First-principles data

r²SCAN run on BiAl8Zn8As7S8 (#8), (10-3) surface finished: γ_surf = 0.64 J m⁻²
r²SCAN run on copper(II) ferrite (#91) finished: density ρ = 5.44 g/cm^3, formation energy ΔE_cp relative to the most competing phases = 32 meV/atom, cohesive energy E_c = 4.91 eV/atom [experiment: CuFe2O4 (phase not stated): density 5.42 g/cm³ (X-ray density)]
r²SCAN run on alpha-aluminium oxyhydroxide finished: bulk modulus B = 155 GPa [experiment: bulk modulus 145.3 GPa (ultrasonics by Haussühl)]
r²SCAN run on In9CsAs8Te2 (#119) finished: density ρ = 5.45 g/cm^3, formation energy ΔE_cp relative to the most competing phases = 13 meV/atom, cohesive energy E_c = 2.97 eV/atom
r²SCAN run on ZnMoO4 (C2/m) finished: mean atomic volume = 13.4 Å³ per atom [experiment: ZnMoO4 (P-1): volume 14.27 Å³/atom (diffraction)]
r²SCAN run on AlBe6Fe7 (#123), no spin finished: ΔH_f = 0.24 eV/atom
r²SCAN+U+rVV10 run on MgCuTe2Se2O10 (#2) finished: modulus of rigidity = 26 GPa, elastic modulus (E) = 65 GPa
r²SCAN run on Sn2(AsO4)(PO4)(OH)2·2H2O (#1) finished: ε_elec from r2SCAN = 2.67